Computed values

compound, symmetry, case, functional, remark, result, experiment
AgGa2S3I, Cm, "Se_S defect (next to 2 Ag and 2 Ga), 1 of 15 replaced", LDA, -, calculated largest Eg near the Fermi energy 0.658 eV; calculated ε(lowest unoccupied) − ε(highest occupied) 0.658 eV, -
CaY2Ag6, P6/mmm, -, GGA-PBEsol, -, electronic density of states near the Fermi level (within about 0.2 eV) 0.604 states/eV per atom; Voigt–Reuss–Hill shear modulus 21.97 GPa; Young's modulus (Voigt–Reuss–Hill average) 59.60 GPa; elastic stiffness c11 127.5 GPa; elastic stiffness c12 92.62 GPa; elastic stiffness c13 42.30 GPa, -
YAlO2S, P4mm, "neutral V_O defect, 40-atom supercell, referenced to the pure elements", BLYP, doubtful: it includes the strain energy of another functional's geometry, ΔEf 6.19 eV, -
SrCu4Sn2, I4/mcm, "Ba substituting for Sr, 1 in 4", r²SCAN, -, electronic density of states near the Fermi level (within about 0.4 eV) 0.289 states/eV per atom, -
Pd3V2S8, P-3m1, "sheet, 2 layers", r2SCAN+D3(BJ)-ATM, -, E_vac − E_VBM 6.92 eV, -
CdAs4, P2_1/c, "Pb_As defect (4-fold site), 1 of 24 replaced", HSE, -, electronic density of states near the Fermi level (within about 0.4 eV) 0.091 states/eV per atom, -
CsK4CuO2Se, P4/mmm, "F_O defect, 1 of 8 replaced", r2SCAN+D3(BJ), -, substitutional energy -0.37 eV, -
Pd3Rh4PtAg4, Cm, -, r²SCAN, -, calculated bandgap energy 0.00 eV, -
L12 NbRu3, Pm-3m, "Ir_Ru defect, 1 of 24 replaced", GGA-PBEsol, -, substitutional energy -0.79 eV, -
Ca2MnPd9, P4/mmm, "neutral V_Pd defect (site 3 of 4), 24-site supercell", GGA-PBEsol, -, electronic density of states near the Fermi level (within about 0.4 eV) 0.781 states/eV per atom; spin polarization around the Fermi energy 0.09 %; net spin magnetic moment per cell 9.024 μB; maximum spin magnetic moment on a single atom 3.882 μB, -
Zn2PBr, I-42d, -, DD-r2SCANH, -, calculated largest Eg near the Fermi energy 3.338 eV; calculated ε(lowest unoccupied) − ε(highest occupied) 3.338 eV, -
Rb2Zn2OS2, C2/m, "neutral V_Zn defect, 28-atom supercell, referenced to the pure elements", r²SCAN, -, ΔEf 4.44 eV, -
Pd3NiGe8, C2, -, r²SCAN, -, average volume per atom 16.8 A^3/atom, -
La2AgSi, -, "(010)-cut slab, ca. 9 Å thick, in the ordered crystal's own setting, outermost Ag sites occupied by Li", r²SCAN, -, electronic density of states near the Fermi level (within about 0.2 eV) 0.890 states/eV per atom, -
Ag4HgGe2S7, Cc, -, PET-OMAD-S (machine-learned potential), -, ΔEf -0.24 eV atom⁻¹, -
chalcopyrite AgAlS2, I-42d, "neutral Al vacancy, 40-atom cell", GGA-PBEsol, doubtful, calculated largest Eg near the Fermi energy 1.725 eV, "undoped AgAlS2 (I-42d): band gap 3.13 eV (single crystal, room-temperature gap)"
K2PtSb2(010) surface, Cmcm, slab thickness = 14.5 Å, HISS, -, calculated bandgap energy 1.27 eV, -
Au4AgCu2, Pbam, "neutral Ag-on-Cu antisite, 28-atom cell, from the pure elements", GGA-PBEsol, -, ΔEf 0.26 eV, -
ScBiSe(110) surface, P4/nmm, slab thickness = 5.4 Å, r2SCAN+SOC, doubtful, electronic density of states near the Fermi level (within about 0.2 eV) 0.631 states/eV per atom, -
Mn2ZnC(10-10) surface, P6_3/mmc, slab thickness = 4.9 Å, GGA-PBEsol, -, γ_surf 2.42 J m-2, -
BaNiGa3, I4mm, -, r²SCAN, -, a 4.423 Å; lattice constant c 10.58 Å; ρ 6.502 g/cm³; average distance from each atom to its closest neighbor 2.656 Å; min. internuclear distance 2.478 Å, -
Ba2SrNBi, P4/mmm, "neutral Li interstitial, 30-atom cell", HSE, doubtful, calculated largest Eg near the Fermi energy 0.532 eV, -
CuHf2Bi3, P-4m2, "Hg_Cu defect, 1 of 4 replaced", r²SCAN, -, a 4.057 Å; lattice constant c 8.738 Å; mean dopant-site bond length (CN = 8) 3.052 Å; lattice volume change on a per-atom basis 1.831 %, -
Mn2Fe3Pt2Ni3, P4mm, -, MACE-MPA-0 (machine-learned potential), not the ground state, softest optical mode frequency at q = 0 (negative if unstable) 55.11 cm^-1, -